DFT results

hexagonal Pb3CuZr5 (No. 193)
functional: PBE
remark: without LO-TO splitting
highest Γ-point phonon frequency: 223 cm-1

NbCl4 (C2/m), at 0.5 GPa
functional: optB88-vdW
mean atomic volume: 24 Å^3/atom
measured: NbCl4 (C2/m) at ambient pressure: volume = 24.57 Å³/atom (diffraction)

SnSi5C6 (Cm), -2% biaxial strain in the (001) plane
functional: MS2
computed smallest direct gap: 1.707 eV

trigonal Al2SrSi2 (No. 164), at 1.5 GPa
functional: PBE
mean atomic volume: 22 Å^3/atom